Computed values

orthorhombic Cl₆NS₂Sb in Immm, external pressure of 2 GPa by r2SCAN+D3(BJ) -> average volume per atom 23.0 A^3/atom [experiment: Cl6NS2Sb (Immm) at ambient pressure: volume 26.22 Å³/atom (diffraction)]
monoclinic Mo₄NbV in P2₁/m, -1.2% isotropic strain within the (001) plane by PET-OMAD-S (machine-learned potential) -> average volume per atom 15.1 A^3/atom
tetragonal Al₄Fe in I4/m by PET-OMat-S (machine-learned potential) -> average volume per atom 14.2 A^3/atom
tetragonal Ga₇Pt₂Sc in I4/mmm by PBEsol -> average volume per atom 17.1 A^3/atom
cubic HfLiNbO₆Sr in F4̄3m by MACE-MPA-0+D3(BJ) (machine-learned potential) -> average volume per atom 13.3 A^3/atom
orthorhombic O₅P₂Sr₂ in Immm by mBEEF -> average volume per atom 19.8 A^3/atom
triclinic C₃H₆N₁₀O₃ in P1, external pressure of 8 GPa by rVV10 -> average volume per atom 7.7 A^3/atom [experiment: C3H6N10O3 (P1) at ambient pressure: volume 9.53 Å³/atom (296 K, diffraction)]
triclinic C₁₈H₂₄N₂O₄ in P1̄, external pressure of 2 GPa by HSE06+D3 -> average volume per atom 7.7 A^3/atom [experiment: C18H24N2O4 (P-1) at ambient pressure: volume 9.02 Å³/atom (93 K, diffraction)]